Computed values

| Compound | Space group | System | Method | Remark | Result | lab value |
|---|---|---|---|---|---|---|
| Cs₂TeCl₄Br₂ | I4/mmm | - | DD-PBE0 | - | theoretical widest gap near the Fermi level 3.965 eV; theoretical gap between filled and empty levels 3.965 eV | - |
| thallium trichlorostannate | P1̄ | - | GW (G0W0 from r2SCAN) | - | theoretical widest gap near the Fermi level 4.036 eV; theoretical gap between filled and empty levels 4.036 eV | - |
| Al₂In₃NP₄ | Cm | Se-for-P substitution (next to 1 Al and 3 In), substitution level 1/12 | rev-vdW-DF2 | - | theoretical widest gap near the Fermi level 0.274 eV; theoretical gap between filled and empty levels 0.000 eV | - |
| wolframite-type ScNbO4 | P2/c | In substituting for Nb, 1 in 4 | hybrid DFT (HSE06) | - | theoretical widest gap near the Fermi level 3.062 eV; theoretical gap between filled and empty levels 1.458 eV; net spin moment of the cell 2 μB; largest spin moment on one atom 0.694 μB | undoped ScNbO4 (monoclinic wolframite-type, P2/c): band gap = 4.8 eV (powder, UV-vis diffuse reflectance) |
| GaHg₂CuSe₄ | I4̄ | Zn-for-Ga substitution, substitution level 1/5 | hybrid DFT (HSE06) | - | theoretical widest gap near the Fermi level 0.487 eV; theoretical gap between filled and empty levels 0.000 eV | - |
| AsP | - | sheet | hybrid DFT (HSE06) | - | theoretical widest gap near the Fermi level 2.533 eV; theoretical gap between filled and empty levels 2.533 eV | - |
| MgCd4O5 | I-4 | - | r2SCANh | - | theoretical widest gap near the Fermi level 1.394 eV; theoretical gap between filled and empty levels 1.394 eV | - |
| wurtzite-stannite Cu2ZnGeS4 | Pmn21 | W substituting for Zn, 1 in 4 | hybrid DFT (HSE06) | - | theoretical widest gap near the Fermi level 0.888 eV; theoretical gap between filled and empty levels 0.888 eV | undoped Cu2ZnGeS4 (orthorhombic, Pmn21): band gap = 2.0 eV |
| Pb₂Mg₂K₃Cs | Pm | Tl-for-Pb substitution (7-fold site), with 12.5% thallium | TASK | - | theoretical widest gap near the Fermi level 0.421 eV; theoretical gap between filled and empty levels 0.000 eV | - |
| AgScRb₂F₆ | R3̄ | - | hybrid DFT (HSE06) | - | theoretical widest gap near the Fermi level 5.365 eV; theoretical gap between filled and empty levels 5.365 eV | - |
| Ge3Si2 | Imm2 | - | vdW-DF2 | - | theoretical widest gap near the Fermi level 0.581 eV; theoretical gap between filled and empty levels 0.581 eV | Si0.4Ge0.6 (alloy, amorphous): optical gap = 1.41 eV (film, hydrogenated alloy) |
| Ga2AlPSb2 | Cm | Ge substituting for Sb, 1 in 10 | DFT (PBEsol) | doubtful: the k-points may have missed a band edge, or a crossing of bands | theoretical widest gap near the Fermi level 0.667 eV; theoretical gap between filled and empty levels 0.000 eV | - |
| K4Ta3BiO12 | Im-3m | neutral Ne interstitial, 40-atom cell | hybrid DFT (HSE06) | - | theoretical widest gap near the Fermi level 2.246 eV; theoretical gap between filled and empty levels 2.246 eV | - |
| Ba₃Sb₂P | P6̄2m | - | SCAN | - | theoretical widest gap near the Fermi level 0.456 eV; theoretical gap between filled and empty levels 0.456 eV | - |
| AlSr₂GeAs | P1̄ | Si-for-Ge substitution, substitution level 1/6 | hybrid DFT (HSE06) | - | theoretical widest gap near the Fermi level 0.610 eV; theoretical gap between filled and empty levels 0.610 eV | - |
| ZnCaBaSb₂ | Cmc2₁ | neutral vacant Zn site, 30-atom supercell | hybrid DFT (HSE06) | doubtful: the k-mesh, or the interpolation on it, may be too coarse | theoretical widest gap near the Fermi level 0.418 eV | - |
| SnZnCu₂O₄ | C2/m | - | r2SCAN+D3(BJ)-ATM | - | theoretical widest gap near the Fermi level 0.766 eV; theoretical gap between filled and empty levels 0.766 eV | - |
| defect chalcopyrite manganese selenogallate | - | Al-for-Mn substitution, substitution level 1/5 | DFT (r2SCAN) | - | theoretical widest gap near the Fermi level 1.626 eV; theoretical gap between filled and empty levels 0.000 eV | MnGa2Se4 (I-4): optical gap = 2.5 eV (at 298 K, from a Tauc plot of absorption, on a single crystal) |
| AgPb2ClBr4 | C2/m | Bi substituting for Pb, 1 in 6 | DD-RSH-CAM | - | theoretical widest gap near the Fermi level 2.091 eV; theoretical gap between filled and empty levels 2.091 eV; net spin moment of the cell 1 μB; largest spin moment on one atom 0.442 μB | - |
| Zn₄Hg₂SeTe₅ | P3m1 | - | hybrid DFT (HSE06) | - | theoretical widest gap near the Fermi level 0.637 eV; theoretical gap between filled and empty levels 0.637 eV | - |
| dimagnesium silicate | P3̄m1 | Pt-for-Mg substitution (site 2 of 2), substitution level 1/12 | r2SCAN+D3(BJ)-ATM | - | theoretical widest gap near the Fermi level 1.808 eV; theoretical gap between filled and empty levels 1.808 eV | undoped Mg2SiO4 (forsterite, Pnma): band gap = 8.4 eV (single crystal) |
| Ag₃P₁₁ | Cm | - | LC-ωPBE | - | theoretical widest gap near the Fermi level 5.833 eV; theoretical gap between filled and empty levels 5.833 eV | - |
| Zn₃Hg₂CdTe₆ | Cm | neutral vacant Hg site (site 2 of 2), 36-atom supercell | DFT (PBEsol) | - | theoretical widest gap near the Fermi level 0.471 eV; theoretical gap between filled and empty levels 0.000 eV | - |
| VSb₂Se₄ | C2/m | neutral vacant vanadium site (site 2 of 2), 28-atom supercell | hybrid DFT (HSE06) | doubtful: the moment doesn't fit the electron count, so bands are partly filled on this k-mesh | theoretical widest gap near the Fermi level 0.991 eV; theoretical gap between filled and empty levels 0.000 eV; net spin moment of the cell 7.5 μB; largest spin moment on one atom 2.577 μB | - |